We ran PBE on trigonal Hg2 S1 Se1 (space group P3m1) and found that its average volume per atom is 28.9 Å³ per atom.
We ran MACE-MPA-0 (machine-learned potential) on L11 NiCu (space group R-3m) ((0001) plane strained biaxially by -2.4%) and found that its average volume per atom is 11.0 Å³ per atom.
When SOD-magnesium monoxide ((001) plane strained biaxially by -3%) is calculated with PBE (remark: without LO-TO splitting), the highest optical phonon frequency at Γ is 727 cm-1. Experimentally, unstrained MgO (rocksalt, Fm-3m) has a highest zone-centre phonon of 396 cm⁻¹ (single crystal, 300 K, infrared spectroscopic ellipsometry).
When orthorhombic As1 Ga2 In1 P2 (space group Imm2) is calculated with PBEsol+D3(BJ) (remark: doubtful: it includes the strain energy of another functional's geometry), the formation energy is -0.25 eV atom⁻¹.
We ran PBE on orthorhombic Fe5 Ni1 (space group Cmmm) ((001) plane strained biaxially by -1.5%) and found that its calculated energy gap is 0.00 eV.
We ran PBE on monoclinic Ge1 Hf1 Nb2 O8 (space group Cm) (remark: doubtful) and found that its directionally averaged hole effective mass (harmonic mean) is 2.911 m₀.
When clinocervantite (antimony(III,V) oxide) (+1.6% [001] uniaxial strain) is calculated with GLLB-SC, the directionally averaged hole effective mass (harmonic mean) is 2.183 m₀.
When trigonal Al2 La1 O6 Y1 (space group P-3m1) (at the lattice parameters of LaScAl2O6) is calculated with PBE, the nearest-neighbor distance averaged over all atoms is 1.934 Å and the average distance from the Y site to its 6 nearest neighbors is 2.244 Å.
We ran PBE on orthorhombic Si8 Ti7 Zr1 (space group Amm2) and found that its mean density of states in a window of roughly ±0.4 eV centred on EF is 0.584 states/eV per atom.
When C54 titanium disilicide (space group Fddd) is calculated with PBEsol, the mean density of states in a window of roughly ±0.2 eV centred on EF is 0.372 states/eV per atom.
When tetragonal Au1 Cd2 (space group I4/mcm) is calculated with r²SCAN, the average volume per atom is 20.9 Å³ per atom.
We ran PBE on Li2PbNAs (space group P4/mmm) and found that its elastic constant C33 is 120.7 GPa and its elastic constant C44 is 18.87 GPa.
When Rh6AgNi (space group P-6m2) is calculated with PBEsol, the calculated energy gap is 0.00 eV.
When trigonal Au1 Ni1 Pd1 Sn1 (space group P3m1) ((11-20) plane strained biaxially by -3%) is calculated with PBEsol, the strain along the (11-20) plane normal is 4.680 %.
We ran PBEsol on orthorhombic Mn1 Pt1 Te2 (space group Imm2) ((001) plane strained biaxially by +2.4%) and found that its lattice constant a is 4.209 Å, its lattice parameter b is 11.23 Å, its lattice parameter c is 7.301 Å, its calculated density is 9.729 g/cm3, its nearest-neighbor distance averaged over all atoms is 2.769 Å and its shortest Mn–X distance (X in the first shell) is 2.753 Å.
We ran r²SCAN on Ba2PbSn3O9 (space group P4/mmm) (at 7.5 GPa) and found that its average volume per atom is 13.4 Å³ per atom.